Q: What does PBE give for InGaP2 (Pmn21)?
A: The longest distance from In to its first shell of neighbours is 2.579 Å.

In the lab, Cu (Fm-3m) shows a volume of 11.79 Å³/atom (293 K, diffraction).
Q: What does PBE give for hcp copper?
A: The volume is 12 Å³ per atom.

In experiments on unstrained LaAlO3 (Pm-3m), the volume is 11.08 Å³/atom (diffraction).
Task: estimate the PBEsol result for cubic perovskite lanthanum aluminate (-3% uniaxial strain parallel to [111]).
Answer: volume 11 Å³ per atom

Task: estimate the PBE result for Al5Co (R-3c) (cell parameters taken from MoAl5).
Answer: calculated band gap 0.0 eV

In experiments on unstrained Sc2O3 (Ia-3), the volume is 11.92 Å³/atom (diffraction).
Task: estimate the rigid-ion Morse (force field) result for Sc2O3 (R3m) (+1.2% uniaxial strain along [11-20]).
Answer: volume 13 Å³ per atom

Q: What does PET-OMat-S (machine-learned potential) give for titanium orthosilicate (F-43m)?
A: The shear modulus (Hill average) is 26.35 GPa, the Young's modulus (Hill average) is 73.31 GPa, the elastic constant C11 is 134.7 GPa, the elastic constant C12 is 100.5 GPa and the elastic constant C44 is 35.26 GPa.

Task: estimate the PBEsol+D3 result for I2SSb2Se (Pmn21) (shear strain of +3.6% between the [100] and [001] directions).
Answer: calculated smallest direct gap 1.399 eV

Task: estimate the PET-MAD-S 1.6+D3(BJ) (machine-learned potential) result for F8PbSnSr2 (P4mm) (remark: without LO-TO splitting).
Answer: highest zone-center phonon frequency 498 cm⁻¹

Task: estimate the PBE+U result for CoCu2F14Zr2 (C2/m).
Answer: largest spin moment on one atom 2.810 μB

Task: estimate the LAK result for Ge6SiSn (Cm) (biaxially strained by +3% in the (001) plane).
Answer: density of states within about 0.2 eV of the Fermi level 0.014 states/eV per atom

Q: What does PET-OMat-S (machine-learned potential) give for CuNi2Sn (F-43m)?
A: The elastic constant C11 is 138.3 GPa, the elastic constant C12 is 151.5 GPa and the elastic constant C44 is 83.30 GPa.

Q: What does PET-OMat-S (machine-learned potential) give for TaNbN2 (P3m1)?
A: The lowest optical phonon at the zone centre (negative if imaginary) is 85.29 cm⁻¹.

Q: What does PBEsol give for InN4Sc3 (R-3m) (+0.8% uniaxial strain parallel to [0001])?
A: The hole mass (harmonic mean over directions) is 0.391 m_e, the energy relative to the unstrained cell is 0.760 meV/atom and the uniaxial stress, positive in tension is 2.869 GPa.

Q: What does PBE+D3(BJ) give for NbSSe (R3m) (on the lattice of MoSSe)?
A: The density of states at the Fermi level is 0.916 states/eV per atom and the mean Fermi velocity is 2.494 10⁵ m/s.

Q: What does revPBE give for pyrite-type magnesium ditelluride (biaxially strained by -0.75% in the (111) plane)?
A: The calculated smallest direct gap is 1.127 eV.

Q: What does PBE give for HgO6Y2Zr (P21/c)?
A: The density is 6.163 g/cm³, the mean distance to the nearest neighbour is 2.101 Å, the lattice constant a is 10.07 Å, the lattice constant b is 5.263 Å, the lattice constant c is 5.755 Å and the β of the conventional cell is 91.75 °.